Simulation summary

| Formula | Space group | System | experiment | Method | Remark | Result |
|---|---|---|---|---|---|---|
| KAsF6(010) slab | C2/m | 7.7 Å thick | - | PET-MAD-S 1.6 (machine-learned potential) | - | surface energy 0.10 J/m2 |
| GaPd2Sr(10-10) slab | P6_3/mmc | 11.3 Å thick | - | HSE | - | calculated band gap 0.00 eV |
| Fe2LaSi | R3m | neutral point defect Va_Si, 32-atom supercell, elemental reference states | - | r2SCAN+rVV10 | - | formation energy 3.44 eV |
| SbSeCl | P6_3mc | two-dimensional crystal, thickness of 2 layers | - | HSE06+D3 | doubtful | electron affinity 5.95 eV |
| HfZnN2 | R-3m | - | - | GGA-PBEsol | - | volume 13.6 Å³/atom |
| Ag3Cu | P4/nmm | - | - | DFT-LDA | - | density of states within about 0.4 eV of the Fermi level 0.283 states/eV per atom |
| Pd3Co3Fe(010) slab | Imm2 | 8.9 Å thick | - | GGA-PBEsol | - | work function 4.79 eV |
| AuV5 | Cmmm | - | - | r2SCAN+SOC | - | density of states within about 0.2 eV of the Fermi level 0.867 states/eV per atom |
| InAg2Au3 | Pmmn | neutral point defect Au_Ag, periodic cell with 24 atoms | - | GGA-PBEsol | - | density of states within about 0.4 eV of the Fermi level 0.270 states/eV per atom |
| Sr4SSe3(110) slab | P2/c | 11.0 Å thick | - | r²SCAN | - | ionization energy 4.87 eV |
| AlAgSe2 | P3m1 | point defect Ge_Al, with 11.1% germanium | undoped AlAgSe2 (I-42d): band gap 2.55 eV | r²SCAN | - | calculated widest gap near the Fermi level 0.730 eV; calculated gap between filled and empty levels 0.000 eV |
| AlGaIr2Ca2 | C2/c | point defect Ru_Ir, sublattice concentration 1/8 | - | GGA-PBEsol | - | substitution energy 1.17 eV |